{"formula": "monoclinic Pb4Zn2N2AsP", "sg": "Pm", "xc": "DFT-r2SCAN", "remark": "doubtful: the gap is so narrow that the bands may be inverted", "CBM effective mass [m0]": 0.34}
{"formula": "Cu2CdGeTe4", "sg": "I-42m", "xc": "DFT-HSE06", "theoretical VBM–CBM gap [eV]": 0.67}
{"formula": "hexagonal UIr3B2", "sg": "P6/mmm", "case": "+1.5% uniaxial strain along [0001]", "xc": "DFT (LDA)", "average volume per atom [Å³/atom]": 13.0, "measured": "unstrained UIr3B2 (P6/mmm): volume 13.24 Å³/atom (diffraction)"}
{"formula": "monoclinic CuSn2Sb3", "sg": "Cm", "case": "+1% biaxial strain in the (001) plane, other dimensions held", "xc": "DFT-r2SCAN", "DOS near EF (about ±0.4 eV) [states/eV per atom]": 0.203, "elastic strain energy [meV/atom]": 2.141, "half-trace of the in-plane stress tensor (compression negative) [GPa]": 1.126}
{"formula": "tetragonal Ba2UCuO6", "sg": "I4/mmm", "xc": "DFT-r2SCAN", "magnetic moment [μB/atom]": 0.10}
{"formula": "LuAgO2", "sg": "P63/mmc", "case": "+3.38% shear strain between [0001] and [1-100]", "xc": "DFT-PBEsol", "remark": "doubtful", "mh* (harmonic average over directions) [m0]": 1.257}
{"formula": "triclinic SrCaGe4O10", "sg": "P1", "xc": "DFT-HSE06", "theoretical smallest direct gap [eV]": 4.517}
{"formula": "CsCl-type VRu", "xc": "DFT-PBEsol", "average volume per atom [Å³/atom]": 13.1, "measured": "volume 13.50 Å³/atom (diffraction)"}